Cu2InBTe4 [I-4] was studied in GW (G₀W₀@HSE06), where its computed Eg (direct) equals 1.718 eV.

ZnPbHg4S2Se4 [Cm] was studied in PET-OMat-S (machine-learned potential), where its average volume per atom equals 29.5 Å^3/atom.

InGe2Te3 [Immm] ((001) biaxial strain, ε = -1.5%) was studied in DFT-LDA, where its average DOS within approximately ±0.2 eV of the Fermi level equals 0.279 states/eV per atom.

Within DFT (PBEsol), Be4Hg3S6Se [R3m] is found to have an enthalpy of formation of -0.54 eV atom⁻¹.

Ba2UCuO6 [I4/mmm] was studied in HSE06 hybrid DFT, where its total magnetic moment per atom equals 0.10 μ_B/atom.

Within HSE06 hybrid DFT, cubic BaSi2 (at p = 3 GPa) is found to have a computed Eg (direct) of 0.360 eV. Experimentally, BaSi2 (Pnma) has a smallest direct gap of 1.39 eV (film, 500 nm, 295 K, direct absorption edge from photocurrent spectrum).

Within MACE-MPA-0 (machine-learned potential), Fe7Ni3 [C2/m] is found to have an average volume per atom of 11.6 Å^3/atom.

Mn2Co3Si [P63/mmc] was studied in MACE-MPA-0 (machine-learned potential), where its VRH shear modulus G equals 79.13 GPa, its E_Hill equals 202.3 GPa, its elastic stiffness c11 equals 280.3 GPa, its elastic stiffness c12 equals 100.1 GPa, its elastic stiffness c13 equals 93.03 GPa and its elastic stiffness c33 equals 241.1 GPa.

C2N2O2Se [Pnma] (at p = 1 GPa) was studied in rVV10, where its computed Eg (direct) equals 1.669 eV.

MgPbSn2Te4 [Imma] (ordered Imma structure with 62% unlike-atom pairs) was studied in PET-OMAD-S (machine-learned potential), where its VRH shear modulus G equals 22.77 GPa, its E_Hill equals 58.01 GPa, its maximum zone-centre vibrational frequency of the computational cell equals 167.7 1/cm, its energy relative to the ordered P2/m structure equals 1.898 meV atom⁻¹, its Poisson's ratio (Hill) equals 0.274 and its aggregate compressional wave velocity VP equals 3.313 km s⁻¹.

Within HSE06 hybrid DFT, K3Ag3SbAs [R3m] (at p = 1.5 GPa) is found to have a computed Eg (direct) of 1.779 eV and a median optical transition energy of 3.688 eV.

Mg3ZnN2O [P4/mmm] was studied in HSE06 hybrid DFT, where its average volume per atom equals 11.1 Å^3/atom.

Within r2SCAN meta-GGA, Ir3CuAl6 [P3m1] ((0001) biaxial strain, ε = +1%) is found to have an average volume per atom of 15.6 Å^3/atom.

LiMgPtPb [F-43m] was studied in WC, where its average DOS within approximately ±0.2 eV of the Fermi level equals 0.267 states/eV per atom and its average electron speed at the Fermi level equals 9.555 10⁵ m/s.

MgHg4S2Se3 [Imm2] was studied in PET-MAD-S 1.6 (machine-learned potential), where its incompressibility equals 49 GPa.

Co6CdCu2Si3 [Cmmm] was studied in PET-OMat-S (machine-learned potential), where its average volume per atom equals 11.6 Å^3/atom.